Computed values

Sr₂Zr₂O₃Te₃ (Pmmm, #47) | GGA-PBE | ρ: 5.190 g cm⁻³ | mean nearest-neighbor separation: 2.589 angstrom | lattice constant a: 5.345 angstrom | cell length b: 5.801 angstrom | cell length c: 8.136 angstrom | average Te-site bond length (2 nearest neighbors): 2.824 angstrom
Cd₅SeTe₄ (R3m, #160) | GGA-PBE | mean atomic volume: 35 Å³ per atom
SrLuAl4Ge4 (P2/m), +0.8% biaxial strain in the (001) plane | GGA-PBE | mean atomic volume: 22 Å³ per atom
Cs₂AuCuO₂ (C2/m, #12) | GGA-PBEsol | ΔHf: -0.9 eV per atom
TiSi (Cmmm, #65) | GGA-PBEsol | DOS within ~0.2 eV of EF: 0.566 states/eV per atom | Fermi-surface average of vF: 4.451 10⁵ m/s | GH: 58.15 GPa | VRH Young's modulus: 153.7 GPa | Hill-averaged Poisson ratio: 0.322 | vL (polycrystal): 7.034 km/s [experimental value: TiSi (Pnma): Young's modulus = 255 GPa (polycrystal, nanoindentation at 50 mN)]
In3ScO6 (R3), +1.5% shear strain between [1-100] and [11-20] | GGA-PBE | mean nearest-neighbor separation: 2.118 angstrom | min. O–1NN distance: 2.079 angstrom | longest O–neighbour distance in the first coordination sphere: 2.304 angstrom
cubic CsGeI₃ (Pm3̄m, #221) | GGA-PBEsol (remark: doubtful: the gap is so narrow that the bands may be inverted) | direction-averaged hole mass mh (harmonic mean): 0.029 m₀
CaSrZr₂O₆ (Cmmm, #65) | r²SCAN | CBM effective mass: 0.55 m₀
CdZnW₂O₈ (P2, #3), +3% equibiaxial strain in (100) | HSE | theoretical VBM–CBM gap: 4.3 eV
SnC7 (P-43m) | GGA-PBEsol | min. optical phonon freq. at Γ (imag. as negative): 303.8 cm^-1
FeCo4 (I4/mmm), -2% uniaxial strain along [100] | MACE-MPA-0 (machine-learned potential) | elastic strain energy: 2.037 meV atom⁻¹ | σ (uniaxial, tension positive): -3.056 GPa
Hf₄CN₃ (Cmmm, #65), [010] axis strained uniaxially by +0.75% | GGA-PBEsol | mean atomic volume: 12 Å³ per atom
GeSiCSn (P3m1, #156) | rev-vdW-DF2 | mean atomic volume: 18 Å³ per atom
Sn₂Ge₃ (Cm, #8), +2.25% equibiaxial strain in (001) | GGA-PBEsol | DOS within ~0.2 eV of EF: 0.070 states/eV per atom | elastic strain energy: 8.128 meV atom⁻¹ | average in-plane stress (σxx + σyy)/2 (tensile > 0): 2.123 GPa
MgCd₂SeTe₂ (Cm, #8) | r2SCAN+D4 | theoretical minimum direct band gap: 1.575 eV
rock-salt NbN | r2SCAN+SOC | DOS within ~0.2 eV of EF: 0.447 states/eV per atom | Fermi-surface average of vF: 8.595 10⁵ m/s
Cu₂ClBr (Amm2, #38) | GFN1-xTB (tight binding) (remark: doubtful: it relaxed to a cell whose proportions differ from the given one's by over 8%; without LO-TO splitting) | highest optical phonon frequency at Γ: 205 cm^-1
Hf₃Nb₄ (Fmm2, #42), [010] axis strained uniaxially by -1.5% | LDA | DOS within ~0.2 eV of EF: 1.571 states/eV per atom
Ba₂TiSnO₆ (Pmm2, #25) | GW (G0W0@PBEsol) | theoretical VBM–CBM gap: 3.2 eV
Eu3Ir4In4 (I-43m) | PBE+U | lattice constant a: 8.194 angstrom
bcc Sn (Im3̄m, #229) | LDA | DOS within ~0.4 eV of EF: 0.559 states/eV per atom
Ti2SnO6 (C2), +2% biaxial strain in the (001) plane, other dimensions held | r²SCAN | mean nearest-neighbor separation: 1.825 angstrom | min. O–1NN distance: 1.807 angstrom | longest O–neighbour distance in the first coordination sphere: 1.943 angstrom
Ba₂ZrPbO₆ (P4/mmm, #123) | r²SCAN | mean atomic volume: 15 Å³ per atom
WSiC₂ (P3m1, #156), -0.75% equibiaxial strain in (0001) | GGA-PBEsol | (0001) out-of-plane strain: 0.423 %